DFT results

Q: What does r2SCAN+rVV10 give for SnTiS₂Se₂ [#156] (at 4 gigapascals) (remark: doubtful: the gap is so narrow that the bands may be crossed or inverted)?
A: The computed E_gap is 0.10 eV.

In the lab, Ba2YTaO6 (Fm-3m) shows a band gap of 4.6 eV (powder, diffuse reflectance).
Task: estimate the HSE06 hybrid DFT result for Ba₂YTaO₆ [#12].
Answer: computed E_gap 5.11 eV

Q: What does PBEsol+D3 give for Ga₂AlBN₄ [#111]?
A: The computed E_gap is 2.76 eV.

Q: What does TASK give for Hg₃Zn₄Se₇ [#119] (cell parameters taken from Hg₃Zn₄S₇)?
A: The computed E_gap is 1.51 eV.

Task: estimate the r2SCAN meta-GGA result for ZrNi₃B [#221].
Answer: computed E_gap 0.00 eV

Q: What does DFT (PBEsol) give for Ca₃BN₃ [#123]?
A: The computed E_gap is 0.50 eV.

Task: estimate the TASK result for GaAlAsBi [#26] (cell parameters taken from GaAlAsSb).
Answer: computed E_gap 0.49 eV

Task: estimate the RS-DDH result for SrThCl6 [R-3].
Answer: computed E_gap 8.16 eV

Experiment gives Zr2Ga (C16, I4/mcm) a band gap of 0 eV (a metal, no gap).
Task: estimate the HSE06 hybrid DFT result for Zr₂Ga [#194].
Answer: computed E_gap 0.00 eV

Task: estimate the HSE06 hybrid DFT result for La₆Sb₃Se₂S [#12] (+3% [010] uniaxial strain).
Answer: computed E_gap 0.00 eV

Q: What does WC give for ZnHfSb [#129]?
A: The computed E_gap is 0.00 eV.

Q: What does HISS+SOC give for MgZn₂S₃ [#36]?
A: The computed E_gap is 4.25 eV.

Q: What does MS2 give for ordered Ge₀.₅Si₀.₅O₂ [#65]?
A: The computed E_gap is 3.68 eV.

Q: What does DFT (PBEsol) give for Al₄SiGe₃P₄ [#8] ((001) in-plane biaxial strain of +2%)?
A: The computed E_gap is 0.31 eV.

Task: estimate the HISS result for Zr3Ni2Ga [P4/mmm].
Answer: computed E_gap 0.00 eV

Measurements on Ga3P2Sb (alloy, F-43m) find a band gap of 1.65 eV (film).
Task: estimate the HISS+SOC result for Ga₃P₂Sb [#156].
Answer: computed E_gap 0.55 eV

Q: What does SCAN0 give for Pb3Zn3Te5Se [Cm]?
A: The computed E_gap is 1.66 eV.

Q: What does HSE06 hybrid DFT give for CaCu2SiO4 [I-42m] (remark: doubtful: it relaxed to a cell whose proportions differ from the given one's by over 8%)?
A: The computed E_gap is 2.06 eV.

Q: What does HSE06 hybrid DFT give for ordered Mg₀.₅Cd₀.₅S [#115] ((001) in-plane biaxial strain of -2.4%)?
A: The computed E_gap is 3.01 eV.

Q: What does HSE06 hybrid DFT give for In₄Ga₃P₃As₄ [#160] (+1.5% [0001] uniaxial strain)?
A: The computed E_gap is 0.59 eV.

Q: What does DFT (PBEsol) give for Cd₂Mg₂SeTe₃ [#156]?
A: The computed E_gap is 1.17 eV.

Q: What does HSE12 give for Na₂HgGeSSe₃ [#8]?
A: The computed E_gap is 1.72 eV.

Q: What does LC-ωPBE give for Sc3AlN4 [Pm-3m] (at 8 GPa)?
A: The computed E_gap is 6.26 eV.

Task: estimate the DD-RSH-CAM result for Ba₅Sb₄ [#64].
Answer: computed E_gap 0.81 eV

Task: estimate the HSE06 hybrid DFT result for Sr₃Ga₂O₆ [#139].
Answer: computed E_gap 2.87 eV

Q: What does DD-RSH-CAM give for ordered Mg₀.₅Zn₀.₅S [#156] ((0001) in-plane biaxial strain of +2.4%)?
A: The computed E_gap is 4.12 eV.

Q: What does DFT (PBEsol) give for In₃GaAlP₅ [#160] (cell parameters taken from In₃GaAlAs₅)?
A: The computed E_gap is 0.28 eV.

Task: estimate the rev-vdW-DF2 result for BaSrHgSb₂ [#36] (remark: doubtful: the gap is so narrow that the bands may be crossed or inverted).
Answer: computed E_gap 0.08 eV

Task: estimate the HSE06 hybrid DFT result for NaN₃ [#166].
Answer: computed E_gap 5.45 eV

Task: estimate the evGW@r2SCAN result for CsKH₂S₂ [#6] ((100) in-plane biaxial strain of +1%).
Answer: computed E_gap 6.37 eV

Task: estimate the DFT-LDA result for ordered Sn₀.₁₂₅Si₀.₈₇₅ [#160].
Answer: computed E_gap 0.00 eV

Q: What does vdW-DF3-opt2 give for ordered Cd₀.₆₂₅Hg₀.₃₇₅S [#156]?
A: The computed E_gap is 0.16 eV.